First-principles data

According to DFT-PBE, SnGe₂S₃ in I4/mmm has a volume per atom of 21.9 Å³ per atom. At the DFT-PBE level, CrMoC2 in P4/mmm shows a density of electronic states g(E) within roughly 0.2 eV on either side of the Fermi level of 0.514 states/eV per atom, a ⟨v_F⟩ of 3.727 10⁵ m/s, a spin polarization P close to the Fermi level of 11.80 % and a maximum local spin moment of 1.955 μB. At the DFT-PBEsol level, CdZn3S4 in P3m1 (+1.2% uniaxial strain along [1-100]) shows a lattice parameter a of 3.885 Å, a c-axis length of 12.71 Å, a crystallographic density D_x of 4.404 g/cc, an average nearest-neighbor distance of 2.340 Å, a distance from sulfur to the closest atom in its first coordination shell of 2.309 Å and a longest center-to-vertex distance in the S coordination polyhedron of 2.506 Å. According to DFT-PBE, ZnMgSiO₄ in C2/m (ε_[010] = -2%, uniaxial) has an electron effective mass of 0.37 m₀. According to DFT (LDA), ordered Hf₀.₅Zr₀.₅O₂ in Pc ((100) plane strained biaxially by -1%) (remark: doubtful) has an electron effective mass of 1.46 m₀. According to DFT-PBEsol, Mo₂Ni in P3̄m1 (remark: doubtful: the cell is unstable against strain in DFT) has a single-crystal elastic constant C11 of 253.3 GPa, a single-crystal elastic constant C12 of 377.5 GPa, a single-crystal elastic constant C13 of 137.6 GPa, a single-crystal elastic constant C33 of 434.0 GPa and a single-crystal elastic constant C44 of -40.13 GPa. According to HSEsol, cochromite (Cr₂CoO₄) has a maximum local spin moment of 2.454 μB. According to CHGNet 0.3.0 (machine-learned potential), rutile GeO2 in P42/mnm (+2% biaxial strain in the (001) plane) has an energy relative to the unstrained structure of 6.070 meV per atom and a mean biaxial stress (tension positive) of 4.731 GPa. According to GFN1-xTB (tight binding), ordered Sn₀.₂Si₀.₈C in P3m1 has a lowest ω_opt(Γ) (< 0 if imaginary) of 87.96 cm^-1. At the DFT-PBEsol level, NbBiPb₂O₆ in Pmm2 (with the lattice vectors of Ba₂BiNbO₆) shows an electron effective mass of 0.46 m₀. At the DFT-PBEsol level, Ti₂CSi in R3̄m (at 2 GPa) shows a density of electronic states g(E) within roughly 0.2 eV on either side of the Fermi level of 0.461 states/eV per atom and a ⟨v_F⟩ of 3.963 10⁵ m/s. Experimentally, In0.5Al0.5N (alloy, wurtzite, P63mc) has an optical gap of 2.56 eV (film, sputtered on sapphire, degenerate n-type 10^20-10^21 cm-3, Burstein-Moss shifted). According to HSE06@PBE, ordered In₀.₅Al₀.₅N in P3m1 (ε_biax = +1.5% in the (0001) plane, all other strains zero) has a computed lowest direct band-gap energy E_dir of 2.101 eV. According to DFT-PBE, ordered CdS₀.₅Se₀.₅ in P4̄m2 has a lowest ω_opt(Γ) (< 0 if imaginary) of 46.04 cm^-1. According to PET-OMat-S (machine-learned potential), NbTaHfN₃ in Imm2 (at 16 GPa) has a volume per atom of 10.7 Å³ per atom. In experiments on Nb (Im-3m), the volume is 18.56 Å³/atom (diffraction). According to GFN1-xTB (tight binding), fcc Nb has a volume per atom of 19.2 Å³ per atom. According to DFT-PBEsol, Y₃Si₆N₁₁ in P4bm has a volume per atom of 11.9 Å³ per atom. At the DFT-PBE level, Sn₃Cd₂MgO₆ in P3m1 (with the lattice vectors of MgCd₂Zn₃O₆) shows an average nearest-neighbor distance of 2.055 Å and an average Sn-site bond length (4 nearest neighbors) of 2.165 Å. At the DFT-r2SCAN level, TiAl in P4/nmm (+1% uniaxial strain along [110]) shows a volume per atom of 16.3 Å³ per atom. According to MACE-MPA-0 (machine-learned potential), V₃Ga₃N₈ in P6̄ (ε_[112̄0] = -1.6%, uniaxial) has an energy relative to the unstrained structure of 0.553 meV per atom and a σ_uniaxial (tensile > 0) of -0.841 GPa. According to PBE0@PBE, ordered Mg₀.₂₅Cd₀.₂₅Zn₀.₅Te in Cm ((001) plane strained biaxially by +0.75%) has a computed electronic band gap of 2.55 eV. According to revPBE, TiHf₂Sr₃O₉ in P3̄m1 has a volume per atom of 13.8 Å³ per atom. According to DFT-PBEsol, TlCo₃N in Pm3̄m (spins antiparallel between neighbouring (111) planes) has a density of electronic states g(E) within roughly 0.4 eV on either side of the Fermi level of 1.099 states/eV per atom, a maximum local spin moment of 0.551 μB and an energy difference ΔE relative to the calculation started from ferromagnetic (FM) order of 35.63 meV per Co atom. At the GFN1-xTB (tight binding) level, AlGaInP₃ in P3m1 shows a Hill shear modulus of 32.91 GPa, a Young's modulus (Voigt–Reuss–Hill average) of 85.48 GPa, a single-crystal elastic constant C11 of 118.0 GPa, a single-crystal elastic constant C12 of 47.53 GPa, a single-crystal elastic constant C13 of 42.84 GPa and a single-crystal elastic constant C33 of 134.4 GPa. At the vdW-DF-cx level, VNbSi₂ in Immm shows a computed electronic band gap of 0.00 eV. At the PBE+D3(BJ) level, MoTi₂NbS₈ in P6̄m2 shows a density of electronic states g(E) within roughly 0.4 eV on either side of the Fermi level of 0.405 states/eV per atom. According to DFT-PBE, chalcopyrite MgGeP₂ (remark: without LO-TO splitting) has a top zone-centre optical mode of 372 cm^-1. According to DFT-r2SCAN, NiTi₂Si₆ in I4/mmm has a density of electronic states g(E) within roughly 0.2 eV on either side of the Fermi level of 0.410 states/eV per atom. At the PBE+D3(BJ) level, ordered W₀.₂₅Mo₀.₇₅S₂ in Pmm2 shows a lowest ω_opt(Γ) (< 0 if imaginary) of 34.05 cm^-1. At the DFT-PBE level, TaNbN2 in P-6 shows a formation energy of -1.17 eV/atom. According to PET-OMat-S (machine-learned potential), ordered InSb₀.₆₂₅As₀.₃₇₅ in Pm has a lowest ω_opt(Γ) (< 0 if imaginary) of 31.61 cm^-1. According to DFT-PBEsol, MoVNa₂O₄ in C2/m ((010) plane strained biaxially by +3%) (remark: doubtful) has a volume per atom of 10.6 Å³ per atom. According to DFT-r2SCAN, Al₆Ni₂PtRh₃ in P4mm ((001) plane strained biaxially by -2.25%) has a density of electronic states g(E) within roughly 0.4 eV on either side of the Fermi level of 0.346 states/eV per atom, an energy relative to the unstrained structure of 5.217 meV per atom and a mean biaxial stress (tension positive) of -3.145 GPa.